{"formula": "NbBr4", "sg": "C2/m", "case": "Te substituting for Br (site 3 of 3), 4.17% Te", "xc": "r²SCAN+D3(BJ)", "computed widest gap near the Fermi level [eV]": 0.484, "computed gap between filled and empty levels [eV]": 0.457}
{"formula": "low cristobalite (SiO2)", "xc": "DFT-LDA", "computed widest gap near the Fermi level [eV]": 5.506, "computed gap between filled and empty levels [eV]": 5.506, "measured": "SiO2 (amorphous, fused silica): band gap = 9.0 eV (298 K)"}
{"formula": "WMo3S6Se2", "sg": "Pmm2, No. 25", "case": "Br replacing Se, 1 in 4", "xc": "DFT (PBE)", "computed widest gap near the Fermi level [eV]": 0.603, "computed gap between filled and empty levels [eV]": 0.000}
{"formula": "zinc-blende CdSe", "sg": "F-43m", "case": "Cu substituting for Cd, 1 in 16", "xc": "hybrid DFT (HSE06)", "computed widest gap near the Fermi level [eV]": 0.809, "largest spin moment on one atom [μB]": 0.348, "measured": "undoped CdSe (sphalerite, F-43m): band gap = 1.7 eV (300 K, direct)"}
{"formula": "HfZrS2Se2", "sg": "P3m1, No. 156", "case": "In replacing Hf, under +2.4% of biaxial strain in the (0001) plane, 25% In", "xc": "optB88-vdW", "computed widest gap near the Fermi level [eV]": 0.330, "computed gap between filled and empty levels [eV]": 0.000}
{"formula": "Ga5PAs4", "sg": "Cm, No. 8", "case": "neutral As vacancy defect (site 1 of 4), 30-atom cell", "xc": "hybrid DFT (HSE06)", "computed widest gap near the Fermi level [eV]": 0.829, "computed gap between filled and empty levels [eV]": 0.000, "measured": "GaP0.2As0.8 (alloy, F-43m): band gap = 1.67 eV (polycrystal, 1e+17 carriers per cm³, 300 K, direct, electroreflectance)"}
{"formula": "InAlN2", "sg": "Pmn21, No. 31", "xc": "DFT (PBE)", "computed widest gap near the Fermi level [eV]": 0.982, "computed gap between filled and empty levels [eV]": 0.982, "measured": "Al0.5In0.5N (alloy, wurtzite, P63mc): optical gap = 2.56 eV (film, sputtered on sapphire, degenerate n-type 10^20-10^21 cm-3, Burstein-Moss shifted)"}
{"formula": "Mg2SSe", "sg": "P-4m2, No. 115", "case": "P replacing Se, 1 in 8", "xc": "B3LYP", "computed widest gap near the Fermi level [eV]": 2.789, "computed gap between filled and empty levels [eV]": 0.000, "net spin moment of the cell [μB]": 1, "largest spin moment on one atom [μB]": 0.307}
{"formula": "α-TeO2", "sg": "P41212, No. 92", "case": "neutral Te vacancy defect, 24-atom cell", "xc": "PBE0@PBE", "computed widest gap near the Fermi level [eV]": 3.318, "computed gap between filled and empty levels [eV]": 3.318, "measured": "undoped TeO2 (α, P41212): optical gap = 3.75 eV"}
{"formula": "K4I3Cl", "sg": "Pm-3m, No. 221", "case": "neutral Cl vacancy defect, 32-atom cell", "xc": "RPBE", "remark": "doubtful: the moment doesn't fit the electron count, so bands are partly filled on this k-mesh", "computed widest gap near the Fermi level [eV]": 4.034, "computed gap between filled and empty levels [eV]": 0.000}
{"formula": "Zn2SiO4 phase II", "case": "neutral Zn vacancy defect, 28-atom cell", "xc": "DFT (PBE)", "computed widest gap near the Fermi level [eV]": 2.797, "computed gap between filled and empty levels [eV]": 0.000, "measured": "undoped Zn2SiO4 (willemite, R-3): band gap = 5.4 eV"}
{"formula": "Zn2HfSnO6", "sg": "R3", "xc": "DFT (r2SCAN)", "computed widest gap near the Fermi level [eV]": 3.112, "computed gap between filled and empty levels [eV]": 3.112}
{"formula": "MgZn2O3", "sg": "P31m", "case": "Al substituting for Mg, 1 in 6", "xc": "DFT (PBE)", "computed widest gap near the Fermi level [eV]": 1.354, "computed gap between filled and empty levels [eV]": 0.000, "measured": "MgZn2O3 (alloy, P63mc): band gap = 3.99 eV (film, optical transmission)"}
{"formula": "Al2AsSb", "sg": "P-4m2, No. 115", "xc": "DFT (PBEsol)", "computed widest gap near the Fermi level [eV]": 0.620, "computed gap between filled and empty levels [eV]": 0.620}
{"formula": "Ga3AlN4", "sg": "P-43m, No. 215", "xc": "DFT (PBEsol)", "computed widest gap near the Fermi level [eV]": 2.296, "computed gap between filled and empty levels [eV]": 2.296, "measured": "Ga3AlN4 (alloy, P63mc): band gap = 3.95 eV (film, 106 nm, 300 K, spectroscopic ellipsometry)"}
{"formula": "Zn2Mn3O8", "sg": "P63mc", "case": "neutral O vacancy (next to 3 Mn and 1 Zn), 26-atom cell", "xc": "PBEsol+U", "remark": "doubtful", "computed widest gap near the Fermi level [eV]": 0.249}
{"formula": "Sn3SSe5", "case": "2D sheet", "xc": "WC", "computed widest gap near the Fermi level [eV]": 0.797, "computed gap between filled and empty levels [eV]": 0.797}
{"formula": "Na3Ag2F5", "sg": "Immm, No. 71", "xc": "DFT (PBE)", "computed widest gap near the Fermi level [eV]": 0.994, "computed gap between filled and empty levels [eV]": 0.994}
{"formula": "Hg3Zn2CdS3Se3", "sg": "P31m, No. 157", "case": "neutral S vacancy defect (next to 1 Cd and 3 Hg), 36-atom cell", "xc": "PBE0", "computed widest gap near the Fermi level [eV]": 2.465, "computed gap between filled and empty levels [eV]": 2.465}
{"formula": "Cs2ZrBr3I3", "sg": "R3m, No. 160", "case": "neutral Zr vacancy defect, 36-atom cell", "xc": "PBE0", "remark": "doubtful", "computed widest gap near the Fermi level [eV]": 2.181}
{"formula": "Hf2PtNiGe2", "sg": "P-4m2, No. 115", "case": "Au replacing Ni, 1 in 4", "xc": "DFT (PBE)", "computed widest gap near the Fermi level [eV]": 0.353, "computed gap between filled and empty levels [eV]": 0.000}
{"formula": "BeCd3Zn2S6", "sg": "P3m1, No. 156", "case": "neutral S vacancy defect (site 5 of 6), 36-atom cell", "xc": "DFT (PBEsol)", "computed widest gap near the Fermi level [eV]": 1.341, "computed gap between filled and empty levels [eV]": 1.341}
{"formula": "Sb2SeTe2", "sg": "R3m", "xc": "HSE06@PBE", "computed widest gap near the Fermi level [eV]": 0.450, "computed gap between filled and empty levels [eV]": 0.450, "measured": "Sb2SeTe2 (alloy, R-3m): band gap = 0.42 eV (98 K, FTIR)"}
{"formula": "GaTe", "case": "sheet", "xc": "PBE+D3", "computed widest gap near the Fermi level [eV]": 1.667, "computed gap between filled and empty levels [eV]": 1.667}
{"formula": "La3CuGeSe7", "sg": "P63, No. 173", "case": "neutral Ge antisite on the Se site (site 2 of 3), 24-atom cell", "xc": "hybrid DFT (HSE06)", "remark": "doubtful: the moment doesn't fit the electron count, so bands are partly filled on this k-mesh", "computed widest gap near the Fermi level [eV]": 0.378, "computed gap between filled and empty levels [eV]": 0.000, "net spin moment of the cell [μB]": 1, "largest spin moment on one atom [μB]": 0.259, "measured": "undoped La3CuGeSe7 (hexagonal, P63): band gap = 2.0 eV (approximate value)"}
{"formula": "InAl2GaAs3Sb", "sg": "P1", "case": "Ge substituting for Sb (site 2 of 2), 16.7% Ge", "xc": "DFT (PBEsol)", "computed widest gap near the Fermi level [eV]": 0.290, "computed gap between filled and empty levels [eV]": 0.000}
{"formula": "o-P2O5", "xc": "DFT (PBEsol)", "computed widest gap near the Fermi level [eV]": 5.394, "computed gap between filled and empty levels [eV]": 5.394, "measured": "P2O5 (amorphous): optical gap = 8.6 eV (UV absorption edge)"}
{"formula": "HfZrO4", "sg": "P21/m, No. 11", "case": "F replacing O (site 3 of 4), 12.5% F", "xc": "HSEsol", "computed widest gap near the Fermi level [eV]": 4.487, "computed gap between filled and empty levels [eV]": 0.466, "net spin moment of the cell [μB]": 1, "largest spin moment on one atom [μB]": 0.378}
{"formula": "SnSiO4", "sg": "Cmmm", "case": "neutral Si vacancy, 24-atom cell", "xc": "hybrid DFT (HSE06)", "computed widest gap near the Fermi level [eV]": 1.650, "computed gap between filled and empty levels [eV]": 0.108, "net spin moment of the cell [μB]": 4, "largest spin moment on one atom [μB]": 0.670}
{"formula": "TiO2", "sg": "Imma", "case": "under +3% of biaxial strain in the (100) plane", "xc": "PBE0+D3(BJ)", "computed widest gap near the Fermi level [eV]": 4.492, "computed gap between filled and empty levels [eV]": 4.492, "measured": "unstrained TiO2 (anatase, I41/amd): band gap = 3.29 eV (powder, 300 K, UV-VIS-NIR reflection spectroscopy)"}
{"formula": "Mg4SnPbO8", "sg": "F-43m, No. 216", "xc": "DFT (PBE)", "computed widest gap near the Fermi level [eV]": 1.984, "computed gap between filled and empty levels [eV]": 0.952}
{"formula": "KBr", "sg": "R-3m", "case": "S substituting for Br, under -2.4% of biaxial strain in the (111) plane, 1 in 16", "xc": "hybrid DFT (HSE06)", "computed widest gap near the Fermi level [eV]": 2.799, "computed gap between filled and empty levels [eV]": 1.958, "net spin moment of the cell [μB]": 1, "largest spin moment on one atom [μB]": 0.509, "measured": "undoped KBr (phase not stated): band gap = 7.4 eV (single crystal, direct)"}